Simulation summary

HfTaNbN$_3$ in Cm / DFT-PBE / volume: 11.0 Å³/atom
PtPBr in P3m1 / PBE+D3(BJ) / bulk modulus: 36 GPa
Ga$_3$Te$_4$ in I4$_1$/amd, germanium incorporated on the gallium sublattice (6-fold site), on 1 of 12 sublattice sites / DFT-PBEsol / lattice constant a: 8.260 Å / lattice constant c: 11.61 Å / mean distance from the doped site to its 6 nearest neighbours: 2.891 Å / change in volume per atom: 0.465 %
YCo$_3$B$_2$ in P6/mmm / DFT-PBE / lattice constant a: 5.001 Å / lattice constant c: 3.011 Å / density: 7.314 g/cm³ / mean distance to the nearest neighbour: 2.220 Å / mean distance from Y to its 20 nearest neighbours: 2.919 Å [measured: a = 5.02, c = 3.027 Å (polycrystal, X-ray diffraction)]
ZnSnAsP in Cc, (010) surface, 8.1 Å film / DFT (r2SCAN) / ionization potential: 5.25 eV
In$_2$Al$_2$N$_3$P in Pmm2, magnesium incorporated on the aluminum sublattice (next to 2 N), on 1 of 8 sublattice sites / DFT-PBEsol / lattice constant a: 3.402 Å / lattice constant b: 3.506 Å / lattice constant c: 10.03 Å / mean distance from the doped site to its 2 nearest neighbours: 2.097 Å / change in volume per atom: 0.686 %
SrCd$_2$PAs in P4mm, gold incorporated on the cadmium sublattice, on 1 of 12 sublattice sites / r2SCAN+SOC (remark: doubtful: it includes the strain energy of another functional's geometry) / substitution energy: 0.59 eV
ZnAl$_3$C$_3$ (11$\bar{2}$0) surface in R3m, 5.1 Å thin film / DFT (r2SCAN) / density of states within about 0.2 eV of the Fermi level: 0.158 states/eV per atom
WMo$_3$S$_8$ in Pmm2 / rev-vdW-DF2 / formation energy: -1.02 eV/atom
InGaPSb in P3m1, tin incorporated on the gallium sublattice, biaxially strained by +2% in the ordered crystal's own (0001) plane, 1 out of 9 / DFT-PBE / lattice constant a: 4.359 Å / lattice constant c: 7.116 Å / mean distance from the doped site to its 4 nearest neighbours: 2.798 Å / change in volume per atom: 0.167 %
zinc silicon nitride in R3m / DFT-PBE / bulk modulus: 168 GPa
beta-diniobium nitride, neutral nitrogen vacancy (site 1 of 2), supercell of 27 atoms, under niobium-rich conditions / PET-OMat-S (machine-learned potential) / formation energy: 0.47 eV
ScInN$_2$ in R$\bar{3}$m, neutral antisite scandium on the indium sublattice, pure-element reservoirs, 28-atom supercell / DFT (LDA) (remark: doubtful: it includes the strain energy of another functional's geometry) / formation energy: -4.57 eV
lanthanum hexaboride (110) surface in Pm$\bar{3}$m, 5.8 Å thin film / DFT-PBE / density of states within about 0.2 eV of the Fermi level: 0.464 states/eV per atom
MgZnHf2O6 in R3, neutral Hf vacancy (site 2 of 2), 40-atom cell, from the pure elements / DFT-PBEsol (remark: doubtful: it includes the strain energy of another functional's geometry) / formation energy: 15.91 eV
zinc-blende CdSe in F-43m, Cl substituting for Se, 1 in 16 / PET-OMat-S+D3(BJ) (machine-learned potential) / substitution energy: -0.39 eV